Calculations on Mg6RhGa12 [R-3] with r2SCAN meta-GGA yield a mean atomic volume of 18.0 Å3/atom. Experimentally, CsCO2N4 (P-1) has a volume of 15.01 Å³/atom (153 K, diffraction). Calculations on CsCO2N4 [#2] with r2SCAN meta-GGA yield a mean atomic volume of 15.3 Å3/atom. With r2SCAN meta-GGA, we obtain for Sr2Pt2Sn3 [C2/m] a mean atomic volume of 25.1 Å3/atom. With r2SCAN meta-GGA, we obtain for the strontium samarium plutonium nitride Sr3Sm2PuN6 [#12] a mean atomic volume of 16.7 Å3/atom. With r2SCAN meta-GGA, we obtain for intermetallic SrY3 [#187] a mean atomic volume of 37.3 Å3/atom. With r2SCAN meta-GGA, we obtain for intermetallic Y6InAl [#123] a mean atomic volume of 28.3 Å3/atom. Calculations on Na3NiMn3S8 [R-3m] with r2SCAN meta-GGA yield a mean atomic volume of 18.7 Å3/atom. With r2SCAN meta-GGA, we obtain for intermetallic NbIr4Zn3 [#123] a mean atomic volume of 14.2 Å3/atom. With r2SCAN meta-GGA, we obtain for La2TiAu3Al4 [P-4m2] a mean atomic volume of 21.0 Å3/atom. With r2SCAN meta-GGA, we obtain for Gd2Ni12P7 [P-6] a mean atomic volume of 12.3 Å3/atom. With r2SCAN meta-GGA, we obtain for intermetallic CuAu4In4 [#121] a mean atomic volume of 21.8 Å3/atom. With r2SCAN meta-GGA, we obtain for intermetallic Mg4Pt15Zn [#123] a mean atomic volume of 15.1 Å3/atom. Calculations on Cs2TcH9 [P-62m] with r2SCAN meta-GGA yield a mean atomic volume of 15.9 Å3/atom. Calculations on La6NSe3S2 [#12] with r2SCAN+rVV10 yield a mean atomic volume of 25.4 Å3/atom. Calculations on intermetallic Gd6Zn23 [#225] with r2SCAN meta-GGA yield a mean atomic volume of 17.4 Å3/atom. Calculations on intermetallic YCo6Ga6 [#71] with r2SCAN meta-GGA yield a mean atomic volume of 13.8 Å3/atom. Calculations on intermetallic Mg2InGa4 [#1] with r2SCAN meta-GGA yield a mean atomic volume of 20.2 Å3/atom. Calculations on La6Mg23Si [Fm-3m] with r2SCAN meta-GGA yield a mean atomic volume of 26.3 Å3/atom. Calculations on the niobium vanadium zinc nitride Nb2V4Zn3N3 [#15] with r2SCAN meta-GGA yield a mean atomic volume of 11.9 Å3/atom. Calculations on the barium aluminum fluoride Ba2AlF7 [#15] with r2SCAN meta-GGA yield a mean atomic volume of 15.9 Å3/atom. With r2SCAN meta-GGA, we obtain for the magnesium cobalt ruthenium silicide MgCoRuSi [#216] a mean atomic volume of 12.3 Å3/atom. Calculations on the actinium silver fluoride AcAg3F8 [#8] with r2SCAN meta-GGA yield a mean atomic volume of 16.8 Å3/atom. With r2SCAN meta-GGA, we obtain for KNb3O6(SeO3)2 [Pbcm] a mean atomic volume of 14.2 Å3/atom. Calculations on Sc6GeAs5 [#12] with r2SCAN meta-GGA yield a mean atomic volume of 20.6 Å3/atom. With r2SCAN+rVV10, we obtain for the silver mercury selenide AgHgSe [#12] a mean atomic volume of 24.5 Å3/atom. With r2SCAN meta-GGA, we obtain for Pd3Zn [I4/mmm] a mean atomic volume of 14.5 Å3/atom. With r2SCAN meta-GGA, we obtain for AgMgAlCl6 [P-31c] a mean atomic volume of 22.2 Å3/atom. With r2SCAN meta-GGA, we obtain for Zr4As3P [#164] a mean atomic volume of 20.0 Å3/atom. Calculations on intermetallic Hf2RuPd [#225] with r2SCAN meta-GGA yield a mean atomic volume of 17.5 Å3/atom. With r2SCAN+rVV10, we obtain for Sn3GeSe4 [#6] a mean atomic volume of 26.3 Å3/atom. With r2SCAN meta-GGA, we obtain for intermetallic La4NiRh2 [#43] a mean atomic volume of 28.2 Å3/atom. Experimentally, ZrCo2 (Fd-3m) has a volume of 13.89 Å³/atom (diffraction). With r2SCAN meta-GGA, we obtain for ZrCo2 [P63/mmc] a mean atomic volume of 14.0 Å3/atom.